First-principles data

tetragonal Al2NiCoIr2Hf2 (P-4m2, tetragonal), +2% [100] uniaxial strain by DFT (PBEsol) => average volume per atom 15 Å^3/atom
ZrNb3Se8 (R-3m), -1.2% biaxial strain in the (0001) plane by rev-vdW-DF2 => average volume per atom 23 Å^3/atom
monoclinic CaSrBa2Te4 (P2/m, monoclinic) by N12 => average volume per atom 38 Å^3/atom
triclinic Cu4NiCo2 (P1, triclinic) by EAM (force field) => average volume per atom 11 Å^3/atom
PdRh3Ni4As2P2 (Fmm2) by SevenNet-l3i5 (machine-learned potential) => average volume per atom 13 Å^3/atom
TiTa2W8 (C2/m) by r2SCAN meta-GGA => average volume per atom 16 Å^3/atom
SnTaMoS6 (P3m1), at 3 GPa by rev-vdW-DF2 => average volume per atom 19 Å^3/atom
rhombohedral MgSn2Pb2S5 (R3m, rhombohedral), at 2 GPa by r2SCAN meta-GGA => average volume per atom 23 Å^3/atom
GaAl4N5 (I-4), +1% uniaxial strain along [110] by DFT (PBEsol) => average volume per atom 11 Å^3/atom
tetragonal Ni4Pd3Co (I4/mmm, tetragonal) by PET-OMat-S (machine-learned potential) => average volume per atom 13 Å^3/atom
AlB2-type CrB2, -1% (0001) biaxial strain by vdW-DF2 => average volume per atom 8 Å^3/atom [observed: unstrained CrB2 (P6/mmm): volume 7.82 Å³/atom (diffraction)]
Mo3Sb (Pm-3n), +2% biaxial strain in the (001) plane by DFT (PBEsol) => average volume per atom 17 Å^3/atom
orthorhombic Fe2Ti2Zr2As3 (Amm2, orthorhombic) by r2SCAN meta-GGA => average volume per atom 15 Å^3/atom
monoclinic Ga6As3P2Sb (Cm, monoclinic) by GFN1-xTB (tight binding) => average volume per atom 25 Å^3/atom
orthorhombic SnCu2O2Te (Imm2, orthorhombic) by DFT (PBEsol) (remark: doubtful: it relaxed to a cell whose proportions differ from the given one's by over 8%) => average volume per atom 16 Å^3/atom
tetragonal InPd8 (I4/mmm, tetragonal) by PET-OMat-S (machine-learned potential) => average volume per atom 16 Å^3/atom
Zn2SiO4-V (Imma), -3.6% biaxial strain in the (100) plane by DFT (PBEsol) => average volume per atom 10 Å^3/atom [observed: unstrained Zn2SiO4 (Imma): volume 9.90 Å³/atom (diffraction)]
monoclinic PbS2 (P2_1/c, monoclinic) by r2SCAN+rVV10 (remark: doubtful) => average volume per atom 26 Å^3/atom
tetragonal IrRu2Ti3 (I4/mmm, tetragonal) by CHGNet 0.3.0 (machine-learned potential) => average volume per atom 15 Å^3/atom
monoclinic GaInCd2Ag2 (Pm, monoclinic) by HSE06 hybrid DFT (remark: doubtful: it relaxed to a cell whose proportions differ from the given one's by over 8%) => average volume per atom 20 Å^3/atom
V4TiC5 (R-3m), +2% biaxial strain in the (0001) plane by r2SCAN meta-GGA => average volume per atom 9 Å^3/atom
monoclinic TaLaBa2O6 (P2_1/c, monoclinic), +2.4% (010) biaxial strain by r2SCAN meta-GGA => average volume per atom 17 Å^3/atom
monoclinic AlInCu2O4 (P2/m, monoclinic), -0.5% (100) biaxial strain by DFT (PBEsol) => average volume per atom 12 Å^3/atom
orthorhombic MoTaSi (Pnma, orthorhombic) by DFT (PBEsol) => average volume per atom 15 Å^3/atom
SrSbVO5 (P-1), -3% biaxial strain in the (100) plane by r2SCAN meta-GGA => average volume per atom 15 Å^3/atom
tetragonal WGe2 (I4/mmm, tetragonal), -1.2% (110) biaxial strain by HSE12s => average volume per atom 15 Å^3/atom
monoclinic BaC2 (C2/m, monoclinic) by PET-OMAD-S (machine-learned potential) => average volume per atom 23 Å^3/atom
orthorhombic Ba3GeO (Pnma, orthorhombic) by PET-OMAD-S (machine-learned potential) => average volume per atom 30 Å^3/atom
rhombohedral Pt3Rh2 (R-3m, rhombohedral) by TM => average volume per atom 15 Å^3/atom
trigonal Bi4In2CuAu (P3m1, trigonal) by DFT (PBEsol) => average volume per atom 27 Å^3/atom
CsPtF6 (R-3m) by r2SCAN meta-GGA => average volume per atom 18 Å^3/atom
monoclinic Ga2AlZn3Hf (C2/c, monoclinic) by DFT (PBEsol) => average volume per atom 17 Å^3/atom